Computed values

compound & space group & case & theory & remark & result & observed \\
\hline
TaNbN2 & Cm & - & DFT (r2SCAN) & - & N(E) within ~0.2 eV of E_F 0.250 states/eV per atom & - \\
Mn5CuGe2 & Amm2, #38 & -3% [010] uniaxial strain & DFT (r2SCAN) & - & N(E) within ~0.2 eV of E_F 0.743 states/eV per atom; spin polarisation of the electronic states near the Fermi level -37.88 %; largest single-site spin moment (m_max) 3.537 μB; strain energy E_s 18.58 meV atom⁻¹; uniaxial stress (tension positive) -7.625 GPa & - \\
Hf2CrN & P63/mmc, #194 & - & optPBE-vdW & not the ground state & N(E) within ~0.2 eV of E_F 0.643 states/eV per atom; spin polarisation of the electronic states near the Fermi level 7.93 %; largest single-site spin moment (m_max) 2.314 μB & - \\
LaFeO3 (lanthanum ferrite) & P4/mbm, #127 & - & DFT-LDA & - & N(E) within ~0.2 eV of E_F 0.698 states/eV per atom; spin polarisation of the electronic states near the Fermi level -58.53 %; largest single-site spin moment (m_max) 2.650 μB & LaFeO3 (orthorhombic perovskite, Pnma): ordered moment 4.6 μB (for Fe) \\
PdAu2Fe4 & Cmmm & - & DFT (PBEsol) & - & N(E) within ~0.2 eV of E_F 0.868 states/eV per atom; spin polarisation of the electronic states near the Fermi level -62.87 %; largest single-site spin moment (m_max) 2.675 μB & - \\
SnBiO4 & I-4m2, #119 & - & DFT (PBEsol) & - & N(E) within ~0.2 eV of E_F 0.282 states/eV per atom & - \\
Ca2LaPt2PdGa3 & Amm2, #38 & at a pressure of 9 GPa & r2SCAN+SOC & - & N(E) within ~0.2 eV of E_F 0.516 states/eV per atom & - \\
MgSc2Co & P4/mmm & - & r2SCAN+SOC & - & N(E) within ~0.2 eV of E_F 0.348 states/eV per atom; largest single-site spin moment (m_max) 1.441 μB; maximum on-site orbital magnetic moment (absolute value) 0.044 μB & - \\
W3Ru4Ti & I4/mmm, #139 & - & DFT (PBEsol) & - & N(E) within ~0.2 eV of E_F 0.846 states/eV per atom; Hill-averaged shear modulus G_H 93.09 GPa; VRH Young's modulus 252.9 GPa; elastic constant C11 382.3 GPa; elastic constant C12 231.6 GPa; elastic constant C13 263.9 GPa & - \\
WAu2Ni2 & C2/m, #12 & lattice fixed to that of WPt2Ni2 & DFT (PBEsol) & - & N(E) within ~0.2 eV of E_F 0.609 states/eV per atom & - \\
RhPtNiGa & F-43m, #216 & (110) in-plane biaxial strain of +2.25%, no out-of-plane cell relaxation & DFT-LDA & - & N(E) within ~0.2 eV of E_F 1.238 states/eV per atom; average v_F 1.816 10⁵ m/s; spin polarisation of the electronic states near the Fermi level -54.50 %; largest single-site spin moment (m_max) 0.520 μB; magnetocrystalline anisotropy per atom (positive favours an easy axis over an easy plane) 0.005 meV atom⁻¹; E_MCA/V (easy axis positive) 0.062 MJ/m³ & - \\
Sr2Au6In & Fm-3m, #225 & at a pressure of 2 GPa & r2SCAN-L & - & N(E) within ~0.2 eV of E_F 0.238 states/eV per atom & - \\
Nb4Ir3Rh & Pmmm & - & SCAN+rVV10 & - & N(E) within ~0.2 eV of E_F 0.792 states/eV per atom & - \\
SrMg6Al2 & P4/mmm, #123 & -0.75% isotropic strain within the (001) plane & vdW-DF-cx & doubtful & N(E) within ~0.2 eV of E_F 0.392 states/eV per atom & - \\
HfMn2As2 & I4/mmm, #139 & lattice fixed to that of HfMn2P2 & rSCAN & - & N(E) within ~0.2 eV of E_F 0.638 states/eV per atom & - \\
Hf2Cu2GeSiAs2 & P-4m2, #115 & - & DFT (r2SCAN) & - & N(E) within ~0.2 eV of E_F 0.153 states/eV per atom; Hill-averaged shear modulus G_H 77.57 GPa; VRH Young's modulus 194.7 GPa; elastic constant C11 253.9 GPa; elastic constant C12 81.92 GPa; elastic constant C13 86.51 GPa & - \\